Computed values

With DFT (r2SCAN), we obtain for triclinic NaFe$_2$O$_4$ (#2) a calculated E$_g$ of 0.28 eV.
With r²SCAN+rVV10, we obtain for Bi2Se3 (R-3c) a volume per atom of 30.9 Å3/atom. In the lab, Bi2Se3 (R-3m) shows a volume of 28.38 Å³/atom (diffraction).
Calculations on hexagonal Ca$_5$MgPb$_3$ (#193) with DFT (r2SCAN) yield a heat of formation of -0.59 eV atom⁻¹.
With DFT (r2SCAN), we obtain for BaMnSbAs (P4/nmm) a ρ$_{calc}$ of 5.74 g/cm³, an energy above the convex hull of competing phases of 24 meV/atom, a cohesion energy of 3.60 eV atom⁻¹ and an electronic DOS g(E$_F$) of 0.06 per eV per atom.